Within hybrid DFT (HSE06), CaHg2B6O12 [P-1] is found to have a volume of 12.4 A^3/atom.

Within DFT (r2SCAN), LiMgHfH5 [R3m] is found to have a volume of 9.3 A^3/atom.

Zr(SCN)2Cl2 [P-1] was studied in r2SCAN+D4, where its volume equals 21.9 A^3/atom.

Mg3Pd3SnSb2 [I-4m2] was studied in DFT (PBEsol), where its volume equals 20.5 A^3/atom.

H2AsIO4 [P2/c] was studied in r2SCAN+D4, where its volume equals 15.8 A^3/atom.

Within r2SCAN+rVV10, α-sodium aluminum dioxide [R-3m] is found to have a volume of 9.3 A^3/atom.

Within DFT (r2SCAN), LaMgSbAs [P4/nmm] is found to have a volume of 25.8 A^3/atom.

CsAsTeO6 [P312] was studied in DFT (r2SCAN), where its volume equals 16.7 A^3/atom.

V2SnC MAX phase [P63/mmc] was studied in DFT (PBEsol), where its volume equals 13.2 A^3/atom.

CoNiP [P4/nmm] was studied in DFT (r2SCAN), where its volume equals 10.9 A^3/atom.

Experiment gives Ba2CaMoO6 (Fm-3m) a volume of 14.71 Å³/atom (diffraction). Ba2CaMoO6 [Fm-3m] was studied in hybrid DFT (HSE06), where its volume equals 14.7 A^3/atom.

Within r2SCAN+rVV10, TaPb4Se2 [P3m1] is found to have a volume of 26.8 A^3/atom.

Within DFT (r2SCAN), IrPS [P213] is found to have a volume of 15.2 A^3/atom.

Within DFT (r2SCAN), LaTc2P2 [I4/mmm] is found to have a volume of 17.9 A^3/atom.

thorium ditelluride (ThTe2) [P-62m] was studied in r2SCAN+rVV10, where its volume equals 31.3 A^3/atom.

NbOClF [C2] was studied in r2SCAN+rVV10, where its volume equals 17.1 A^3/atom.